{"compound": "Li2O", "space_group": "Fm-3m", "system": "at 2 GPa", "method": "PBEsol", "remark": "doubtful", "mean lattice thermal conductivity at 300 K with a single isotope of each element [W/(m K)]": 26.18}
{"compound": "MgZnO2", "space_group": "P4/mmm", "system": "+2.4% biaxial strain in the (001) plane, other dimensions held", "method": "PBEsol", "mean distance to the nearest neighbour [Å]": 2.118, "shortest distance from Mg to its first shell of neighbours [Å]": 2.118, "longest distance from Mg to its first shell of neighbours [Å]": 2.174}
{"compound": "K8TeSe3", "space_group": "Pm-3m", "method": "PBE0@PBE", "theoretical band gap [eV]": 3.64}
{"compound": "hcp Ag", "system": "pressurized to 3 GPa", "observed": "Ag (P63/mmc) at ambient pressure: volume = 17.81 Å³/atom (diffraction)", "method": "EAM (force field)", "volume [Å³/atom]": 16.6}
{"compound": "B1 CaTe", "method": "HSE06@PBE", "theoretical smallest direct gap [eV]": 3.564}
{"compound": "NiAl2", "space_group": "P-3m1", "method": "PBE", "density of states within about 0.2 eV of the Fermi level [states/eV per atom]": 0.392, "mean Fermi velocity [10⁵ m/s]": 6.235}
{"compound": "B3N2As", "space_group": "I-4m2", "system": "-0.8% biaxial strain in the (001) plane", "method": "AM05", "theoretical band gap [eV]": 0.60}
{"compound": "InAlN2", "space_group": "P3m1", "system": "-1.6% equibiaxial strain in (0001)", "method": "PBEsol", "bulk modulus [GPa]": 176}
{"compound": "Cu3AlIn2O6", "space_group": "C2/m", "method": "PBEsol", "shear modulus (Hill average) [GPa]": 49.54, "Young's modulus (Hill average) [GPa]": 133.8, "highest zone-centre vibration of the computed cell [cm⁻¹]": 691.0, "energy of mixing from CuAlO2 and CuInO2 in the R-3m structure [meV/atom]": 28.04, "Poisson's ratio (Hill average)": 0.350, "longitudinal speed of sound in a polycrystal [km/s]": 5.945}
{"compound": "chalcopyrite AgGaSe2", "observed": "bulk modulus = 59.8 GPa (chalcopyrite)", "method": "PBEsol", "bulk modulus [GPa]": 61}
{"compound": "AlSb", "system": "+0.75% strain applied along the [111] axis", "observed": "unstrained AlSb (F-43m): smallest direct gap = 2.22 eV", "method": "HSE06@PBE", "theoretical smallest direct gap [eV]": 2.186}
{"compound": "HfTi2CN2", "space_group": "P3m1", "method": "r²SCAN", "phonon-limited resistivity at 300 K [μΩ cm]": 25.8}
{"compound": "rock-salt LiCl", "observed": "volume = 17.00 Å³/atom (diffraction)", "method": "PET-OMat-S (machine-learned potential)", "volume [Å³/atom]": 17.0}
{"compound": "SrGaSiH", "space_group": "P3m1", "system": "-1% equibiaxial strain in (0001)", "method": "r2SCAN+D3(BJ)", "mean electron effective mass [m_e]": 0.29}
{"compound": "SrCd2Si2", "space_group": "I4/mmm", "method": "LDA", "formation energy [eV/atom]": -0.27}
{"compound": "AuCu3-type ScIn3", "space_group": "Pm-3m", "observed": "volume = 22.18 Å³/atom (diffraction)", "method": "PBEsol", "volume [Å³/atom]": 22.1}
{"compound": "antifluorite Rb2Se", "space_group": "Fm-3m", "system": "-2.25% biaxial strain in the (001) plane, other dimensions held", "method": "PBEsol", "energy relative to the unstrained cell [meV/atom]": 6.263, "mean in-plane stress, positive in tension [GPa]": -0.916}
{"compound": "HfN", "space_group": "Fm-3m", "system": "with the lattice vectors of HfC", "method": "r²SCAN", "electron-phonon coupling constant λ": 1.322, "electrons' mean free path at 300 K [nm]": 2.808}
{"compound": "Ca2ZnN2", "space_group": "I4/mmm", "method": "PBE", "remark": "without LO-TO splitting", "highest zone-center phonon frequency [cm-1]": 666}
{"compound": "RuNbN2", "space_group": "P-6m2", "method": "r²SCAN", "lowest optical phonon at the zone centre (negative if imaginary) [cm⁻¹]": -202.7}
{"compound": "HfSiC2", "space_group": "P-4m2", "method": "r²SCAN", "theoretical band gap [eV]": 0.00}
{"compound": "PtCu3", "space_group": "Pm-3m", "system": "+1.2% uniaxial strain along [001]", "method": "LDA", "remark": "doubtful", "uniaxial stress, positive in tension [GPa]": 1.106}
{"compound": "zinc-blende BP", "observed": "volume = 11.77 Å³/atom (diffraction)", "method": "r2SCAN+SOC", "volume [Å³/atom]": 11.6}
{"compound": "Ta2RhAl5", "space_group": "P4/mmm", "method": "PBEsol", "remark": "without LO-TO splitting", "highest zone-center phonon frequency [cm-1]": 344}